DFT results

Compound, Symmetry, Case, Method, Remark, Result, observed
LaO₆TaTi, "P3̄1c, trigonal", -, DFT (r2SCAN), -, lattice constant a 5.216 Å; c-axis length 10.33 Å; D_calc 6.325 g/cc; average nearest-neighbor distance ⟨dNN⟩ 2.019 Å; minimum first-shell distance around O 1.961 Å; longest center-to-vertex distance in the O coordination polyhedron 1.983 Å, -
LaPd₂Sb₂Zr, "P3̄m1, trigonal", -, BEEF-vdW, -, average volume per atom 23.0 Å³ per atom, -
Al₄As₂PSb, "Pmm2, orthorhombic", -, DFT (r2SCAN), -, formation energy per atom -0.54 eV atom⁻¹, -
AtClH₈N₂, "F4̄3m, cubic", -, DFT (PBEsol), without LO-TO splitting, maximum zone-center phonon frequency (no LO-TO splitting) 3127 cm^-1, -
Cd₂Se₃TeZn₂, "Pm, monoclinic", -, optB88-vdW, -, formation energy per atom -0.54 eV atom⁻¹, -
Se₃Sn₂Te₅W₂, "Pm, monoclinic", -, BEEF-vdW, -, density of states N(E) averaged over approximately EF ± 0.4 eV 0.395 states/eV per atom, -
Cu3Au-type GeMn₃, -, uniaxial strain ∥ [001]: +2.4%, hybrid DFT (HSE06), -, density of states N(E) averaged over approximately EF ± 0.2 eV 0.574 states/eV per atom; near-EF spin polarization -53.96 %; maximum local spin moment 4.341 Bohr magnetons, "unstrained GeMn3 (Pm-3m): ordered moment 0.87 μB (powder, for Mn, saturation magnetisation per Mn)"
La₃P₂Se, "Immm, orthorhombic", constrained to the La₃P₂S lattice, hybrid DFT (HSE06), -, lowest zone-center optical phonon frequency (negative if imaginary) 93.85 cm^-1, -